DFT results

Q: What does PBE+D3(BJ) give for a 2D slab of zirconium disulphide (two layers, parallel, S over a deeper S)?
A: The binding energy of the two layers is 0.388 J/m².

Q: What does GGA-PBE give for PdNiPt2Ge4 [Pm] (1 + 1 superlattice)?
A: The density of states within about 0.4 eV of the Fermi level is 0.321 states/eV per atom.

Task: estimate the PBE+D3(BJ) result for a 2D slab of stannic sulfide.
Answer: ionization potential 6.75 eV

Q: What does PBE+D3(BJ) give for HfCl4 [P2/c] (remark: doubtful)?
A: The hole mass (harmonic mean over directions) is 1.778 m_e.

Task: estimate the PBE+D3(BJ) result for a 2D slab of indium(II) sulfide (two layers, parallel, S over S).
Answer: electron affinity 4.64 eV

Q: What does PBE+D3(BJ) give for Al3PAs2 [Imm2] (remark: doubtful: it includes the strain energy of another functional's geometry)?
A: The formation energy is -0.47 eV/atom.

Task: estimate the r2SCAN+D3(BJ) result for a sheet of TaS2 (two layers, parallel, S over S).
Answer: work function 5.12 eV

Task: estimate the GGA-PBEsol result for 2H-CuGaO2 [P63/mmc].
Answer: formation energy -1.41 eV/atom

Task: estimate the GGA-PBEsol result for Al2LaBaSi2 [P6mm] (1 + 1 superlattice).
Answer: density of states within about 0.4 eV of the Fermi level 0.551 states/eV per atom

Task: estimate the LDA result for ordered AlP0.5As0.5 [P-4m2].
Answer: electron effective mass 0.29 m_e

Task: estimate the rev-vdW-DF2 result for a 2D slab of vanadium(IV) telluride (two layers, turned 180°, Te over a hollow).
Answer: lattice constant a 3.586 Å, mean distance to the nearest neighbour 2.701 Å, height between the outermost atoms 10.19 Å and spacing of the two layers' centres 6.695 Å

Task: estimate the r²SCAN result for WMoTa2N4 [P-6m2] (2 + 2 superlattice).
Answer: volume 10.5 Å³/atom

Task: estimate the LDA result for HfZrSe2Te2 [Cm] (1 + 1 superlattice).
Answer: calculated band gap 0.00 eV

Q: What does r²SCAN give for TiHfSi2O8 [Cmmm] (1 + 1 superlattice)?
A: The hole mass (harmonic mean over directions) is 1.796 m_e.

Task: estimate the PBE+D3(BJ) result for 1T-titanium(IV) selenide.
Answer: volume 20.5 Å³/atom
In the lab, it shows a volume of 21.60 Å³/atom (diffraction).

Q: What does r²SCAN give for palladium (remark: doubtful)?
A: The density of states within about 0.4 eV of the Fermi level is 1.594 states/eV per atom.

Task: estimate the PBE+D3 result for Cs4LiAgBi2 [C2/m] (1 + 1 superlattice) (remark: doubtful: it includes the strain energy of another functional's geometry).
Answer: formation energy -0.38 eV/atom

Task: estimate the r²SCAN result for CuAu-ordered AlGaN2 [P-4m2] (1 + 1 superlattice).
Answer: hole mass (harmonic mean over directions) 0.536 m_e

Q: What does r²SCAN give for Nb2Mo4IrPt [Pm]?
A: The volume is 16.0 Å³/atom.

Task: estimate the GGA-PBE result for Ga2AlInSb4 [Pmm2] (1 + 1 superlattice).
Answer: density 5.036 g/cm³, mean distance to the nearest neighbour 2.716 Å, lattice constant a 4.477 Å, lattice constant b 8.964 Å, lattice constant c 6.312 Å and mean distance from Al to its 4 nearest neighbours 2.704 Å

Task: estimate the PET-OMAD-S (machine-learned potential) result for ReWP2 [Pmm2].
Answer: volume 14.1 Å³/atom

Task: estimate the PET-MAD-S 1.6 (machine-learned potential) result for Ga3Al3P2As2Sb2 [Pm] (1 + 1 superlattice).
Answer: shear modulus (Hill average) 37.64 GPa and Young's modulus (Hill average) 94.47 GPa

Task: estimate the GGA-PBE result for MnFeCo6 [Pmm2] (1 + 1 superlattice) (remark: doubtful).
Answer: volume 10.9 Å³/atom

Task: estimate the PBE+D3 result for a sheet of Sb2SeTe2 (two layers, turned 180°, Te over Se) (remark: doubtful).
Answer: electron affinity 4.96 eV

Q: What does MACE-MPA-0+D3(BJ) (machine-learned potential) give for ZnCdMg2Se4 [C2/m]?
A: The formation energy is -0.88 eV/atom.

Q: What does AM05 give for InGa2N3 [P3m1]?
A: The electron effective mass is 0.08 m_e.

Task: estimate the PET-OMat-S (machine-learned potential) result for Zn3Mg3SSe5 [Cm] (1 + 1 superlattice).
Answer: volume 24.6 Å³/atom

Task: estimate the GGA-PBE result for CoFeB2 [Pbcm] (2 + 2 superlattice) (remark: not the ground state).
Answer: formation energy -0.36 eV/atom

Q: What does GGA-PBE give for Mo2CrVN4 [P-3m1] (1 + 1 superlattice) (remark: doubtful)?
A: The formation energy is -0.61 eV/atom.

Task: estimate the r²SCAN result for LaAl2SbO6 [P4/mmm] (1 + 1 superlattice).
Answer: calculated band gap 3.15 eV

Q: What does WC give for FePdNi2 [P4/mmm]?
A: The density of states within about 0.4 eV of the Fermi level is 0.859 states/eV per atom, the spin polarisation near the Fermi level is -61.37 % and the largest spin moment on one atom is 2.983 μB.

Q: What does LDA give for a 2D slab of molybdenum(IV) telluride (two layers, parallel, Te over a hollow) (remark: doubtful)?
A: The electron affinity is 4.03 eV.